Calculated properties

Formula, Symmetry, Case, Theory, Volume [Å³ per atom], expt.
HfZrC2, R-3m, -, DFT (PBE), 12.8, -
FeNiCdPb, P4mm, -, PET-OMat-S (machine-learned potential), 17.4, -
ZrLi, Pm-3m, -, DFT (PBEsol), 18.3, -
O2Sc2Te, I4/mmm, -, SevenNet-l3i5 (machine-learned potential), 17.2, -
AgSb3Zr5, P63/mcm, -, DFT (PBE), 21.6, -
NbO6Pb2Zr, P4/mmm, at 12 GPa, DFT (PBEsol), 12.9, -
AlSbV6, P-6m2, at 7.5 GPa, DFT (PBE), 14.2, -
B2Ba2CuO6, R-3m, at 12 GPa, PET-OMat-S (machine-learned potential), 11.5, B2Ba2CuO6 (Pnma) at ambient pressure: volume = 14.30 Å³/atom (diffraction)
ZnGeN2, R3m, -, PET-OMat-S (machine-learned potential), 12.0, ZnGeN2 (Pna21): volume = 11.40 Å³/atom (diffraction)
Al5B2P7, Imm2, +3% biaxial strain in the (001) plane, GFN1-xTB (tight binding), 19.2, -
ordered CdS0.5Se0.5, P3m1, P3m1 order with 33% unlike pairs, DFT (PBEsol), 26.3, -
I2P2VW, P-6m2, -, rev-vdW-DF2, 21.9, -